Calculations on monoclinic NaLiTi2S4 [P2/m, no. 10] (1 + 1 superlattice) with r2SCAN yield a cell volume per atom of 17.1 Å^3/atom.
Calculations on Ti2CrWMn2 [P4mm] (1 + 1 superlattice) with PET-OMat-S (machine-learned potential) yield a cell volume per atom of 13.5 Å^3/atom.
Calculations on tetragonal BaGa3Al [I4mm, no. 107] with MACE-MPA-0 (machine-learned potential) yield a cell volume per atom of 23.3 Å^3/atom.
Calculations on rhombohedral AuAg [R-3m, no. 166] with vdW-DF-C09 yield a cell volume per atom of 16.9 Å^3/atom.
With r2SCAN+D3(BJ), we obtain for WNbS4 [P-6m2] a cell volume per atom of 18.6 Å^3/atom.
Calculations on orthorhombic AlGaS2Te [Imm2, no. 44] (1 + 1 superlattice) with AM05 yield a cell volume per atom of 25.5 Å^3/atom.
Calculations on DyCo2BC [I4mm] with SevenNet-l3i5 (machine-learned potential) yield a cell volume per atom of 11.6 Å^3/atom.
Calculations on orthorhombic TiSeS [Imma, no. 74] (1 + 1 superlattice) with BLYP yield a cell volume per atom of 22.9 Å^3/atom.
Calculations on orthorhombic CsTlNiSe2 [Imm2, no. 44] with r2SCAN yield a cell volume per atom of 29.4 Å^3/atom.
With HSE06, we obtain for cubic YOs2 [Fd-3m, no. 227] a cell volume per atom of 17.7 Å^3/atom.
Calculations on tetragonal Ti4CN [I-4m2, no. 119] (1 + 1 superlattice) with GFN1-xTB (tight binding) yield a cell volume per atom of 12.5 Å^3/atom.
Measurements on Y (P63/mmc) find a volume of 33.18 Å³/atom (diffraction). Calculations on hcp Y [P63/mmc] with SevenNet-0 (machine-learned potential) yield a cell volume per atom of 32.5 Å^3/atom.